Calculated properties

WC run on BaSrTi2O6 (space group P4mm), +1.6% biaxial strain in the (001) plane finished: calculated minimum direct band gap = 2.026 eV [measured: BaSrTi2O6 (alloy, Pm-3m): smallest direct gap 3.96 eV (film, optical transmittance)]
DFT-r2SCAN run on La₂CoGa₈ (space group P4/mmm, No. 123), -1% uniaxial deformation along [100] finished: near-Fermi-level density of states (DOS, window half-width ≈ 0.4 eV) = 0.377 states/eV per atom, E(ε) − E(0) = 1.044 meV/atom, uniaxial stress σ (positive in tension) = -1.503 GPa
PET-MAD-S 1.6+D3(BJ) (machine-learned potential) run on In₃PAsSb (space group Pm, No. 6) finished: enthalpy of formation = -0.28 eV per atom
r²SCAN+D3(BJ) run on MgSc₄Ag₂Zn (space group R-3m, No. 166) finished: enthalpy of formation = -0.25 eV per atom